MgNb2O6 (Pbcn) was studied in r2SCANh, where its E_f equals -3.01 eV atom⁻¹. As measured, it has a formation enthalpy of -2576 kJ/mol (powder, DSC heat of reaction of MgO with Nb2O5).
Within rVV10, half-Heusler CoZrSb is found to have an E_f of -0.67 eV atom⁻¹.